formula  space group  case  theory  remark  result  experiment
MgHgS2  Cm  Au substituting for Mg (site 2 of 2), 1 in 8  GAM  -  net spin moment of the cell 0.999 μB; largest spin moment on one atom 0.256 μB  -
Sr2RuGa3  P63/mmc  neutral vacant Ru site, 36-atom supercell, elemental reference states  HSE  doubtful: it includes the strain energy of another functional's geometry  defect formation energy 1.9 eV  -
LaAu10Ag2  P-1  Cd dopant on an Au site (site 5 of 6), sublattice concentration 1/20  MACE-MPA-0 (machine-learned potential)  -  substitution energy -0.3 eV  -
HgSb2  P-3m1  Bi substituting for Sb, 8.33% Bi  rev-vdW-DF2  -  density of states within about 0.4 eV of the Fermi level 0.344 states/eV per atom  -
YB6  Pm-3m  Pd dopant on an Y site, sublattice concentration 1/4  optB88-vdW  -  density of states within about 0.4 eV of the Fermi level 0.098 states/eV per atom  -
Cd3SSeTe  Cc  -  Stillinger-Weber (force field)  -  bulk modulus 51 GPa  -
SrIrGaO6  P312  -  SevenNet-0 (machine-learned potential)  -  bulk modulus 84 GPa  -
TiCoSn  P63/mmc  neutral vacant Co site, calculated in a cell of 36 atoms  DFT-LDA  -  density of states within about 0.4 eV of the Fermi level 0.933 states/eV per atom  -
Zr3Ir2PdAl3  P-62m  -  MACE-MPA-0 (machine-learned potential)  without LO-TO splitting  top optical phonon 302 cm⁻¹  -
Sr2CrTaO6  I4/m  -  r²SCAN  not the ground state  calculated widest gap near the Fermi level 2.023 eV; calculated gap between filled and empty levels 2.023 eV  -
SrPb2F6  Immm  -  r²SCAN  -  mean electron mass 0.76 electron masses  -
Ti7TaC4  R3m  W substituting for Ta, 1 in 4  GGA-PBEsol  -  density of states within about 0.4 eV of the Fermi level 0.587 states/eV per atom  -
NiZrGeAs  P4/nmm  -  r2SCAN+rVV10  -  volume 16 Å³ per atom  -
TiIr2Al8  Immm  Au dopant on an Ir site, sublattice concentration 1/6  r²SCAN  -  lattice constant a 3.970 Å; lattice constant b 7.526 Å; lattice constant c 11.39 Å; mean distance from the doped site to its 10 nearest neighbours 2.709 Å; change in volume per atom 0.843 %  -
Ca4IrRh2PtSi4  Pm  -  MACE-MPA-0 (machine-learned potential)  -  transverse speed of sound in a polycrystal 2.618 km/s; elastic Debye temperature 319.6 K  -
delafossite CuInO2  R-3m  -  r2SCANh  -  calculated widest gap near the Fermi level 1.443 eV; calculated gap between filled and empty levels 1.443 eV  -
Cs2Pt3S4  Fmmm  -  DD-PBE0  -  calculated widest gap near the Fermi level 2.900 eV; calculated gap between filled and empty levels 2.900 eV  -
AgCuHgSiS4  I-4  -  EV93  -  calculated band gap 0.7 eV  -
γ-InSe  R3m  -  HSE06+D3  -  lattice constant a 4.028 Å; lattice constant c 25.68 Å  a = 4, c = 24.946 Å (γ-3R, single crystal)
W2B  I4/mcm  -  r²SCAN  -  lattice constant a 5.565 Å; lattice constant c 4.767 Å; density 17.03 g/cm³; mean distance to the nearest neighbour 2.384 Å; shortest distance between two atoms 2.383 Å  a = 5.564, c = 4.74 Å (tabulated value quoted from Samsonov et al.), density = 17.09 g/cm³ (tetragonal, theoretical (X-ray) density)
Co2Ni2Cu3  R-3m  (0001) surface plane, 14.3 Å slab  GGA-PBEsol  -  surface energy 2.2 J/m²  -
Nb2Ru3Al  P4/mmm  -  HSE  -  density of states within about 0.2 eV of the Fermi level 0.451 states/eV per atom  -
Nb2NiGe2  C2/m  (100) surface plane, 17.1 Å slab  HSE12s  -  density of states within about 0.2 eV of the Fermi level 0.326 states/eV per atom  -
EuRu2P2  I4/mmm  neutral interstitial B, 25-atom supercell, elemental reference states  PET-OMat-S (machine-learned potential)  -  defect formation energy 1.7 eV  -
RbKN4  C2/m  -  r²SCAN  -  calculated band gap 0.0 eV  -
Sc3Hf3MnBi2  P-62m  neutral vacant Hf site, calculated in a cell of 27 atoms  r²SCAN  -  density of states within about 0.4 eV of the Fermi level 0.675 states/eV per atom; spin polarisation near the Fermi level 14.87 %; net spin moment of the cell 4.123 μB; largest spin moment on one atom 2.687 μB  -
ScZnGa5  P4/mmm  neutral interstitial B, 28-atom supercell, elemental reference states  HSE  doubtful: it includes the strain energy of another functional's geometry  defect formation energy 1.4 eV  -
Ge2Sb4S3Te5  Cm  -  optB88-vdW  -  calculated gap between filled and empty levels 0.000 eV  -
Ca3NiGa3  P-1  Na dopant on a Ca site (next to 6 Ga and 2 Ni), sublattice concentration 1/12  GGA-PBEsol  -  density of states within about 0.4 eV of the Fermi level 0.641 states/eV per atom  -
Na5PuO6  C2/m  neutral O vacancy (site 1 of 2), 36-atom cell  DD-r2SCANH  -  calculated gap between filled and empty levels 3.190 eV; net spin moment of the cell 5 μB; largest spin moment on one atom 2.676 μB  -
ScSbSe3  -  Cd substituting for Sb in a sheet, 1 in 4  HSE  -  calculated widest gap near the Fermi level 1.500 eV; calculated gap between filled and empty levels 0.000 eV  -
KNaAuAsO4  I-4  -  SevenNet-0 (machine-learned potential)  -  energy of formation -1.3 eV per atom  -